Calculated properties

According to PBE, hexagonal Mg5In (P-62m, hexagonal) (-0.75% uniaxial strain along [0001]) has a volume of 22.9 Å³/atom. According to PBE, cubic SnOS (P2_13, cubic) has a volume of 16.8 Å³/atom. At the AM05 level, SrLa (P-6m2) shows a volume of 42.0 Å³/atom. At the PBEsol level, monoclinic Si4GeSn3 (Cm, monoclinic) (-2% uniaxial strain along [100]) shows a volume of 25.1 Å³/atom. At the PBEsol level, tetragonal Sr2PbHfO6 (P4/mmm, tetragonal) shows a volume of 14.4 Å³/atom. At the rev-vdW-DF2 level, hexagonal WReTe4 (P-6m2, hexagonal) shows a volume of 25.7 Å³/atom. At the PBE level, monoclinic ScGa2BN4 (Pm, monoclinic) shows a volume of 10.9 Å³/atom. At the PET-OMat-S+D3(BJ) (machine-learned potential) level, InP shows a volume of 25.6 Å³/atom. Experimentally, it has a volume of 25.41 Å³/atom (diffraction).